Calculated properties

| Formula | Symmetry | System | expt. | Method | Remark | Atomic volume [Å³ per atom] |
|---|---|---|---|---|---|---|
| FeB2 (iron diboride) | P6/mmm, #191 | - | volume 8.12 Å³/atom (diffraction) | BLYP | doubtful: it relaxed to a cell whose proportions differ from the given one's by over 8% | 8 |
| Au3HfNaTe4 | P-43m, #215 | +3.6% (001) biaxial strain | - | DFT-PBEsol | - | 31 |
| BiSbU | P4/nmm, #129 | - | - | DFT (r2SCAN) | doubtful: the cells may be in different spin or electronic states, so their differences needn't come from the stated change | 29 |
| Co2Cu5Ni5 | C2/m, #12 | +1.5% (001) biaxial strain | - | EAM (force field) | - | 11 |
| Ga8Bi4As3Sb | P3m1 | - | - | DFT (r2SCAN) | - | 28 |
| magnesium metagermanate ilmenite | - | uniaxial strain ε = +1% along [0001] | unstrained MgGeO3 (R-3): volume 9.67 Å³/atom (diffraction) | hybrid DFT (HSE06) | - | 10 |
| YSi2 (yttrium disilicide) | Cmcm, #63 | - | YSi2 (P6/mmm): volume 17.71 Å³/atom (diffraction) | MACE-MPA-0 (machine-learned potential) | - | 20 |
| CuHfRu2 | P4/mmm, #123 | - | - | DFT-PBEsol | - | 14 |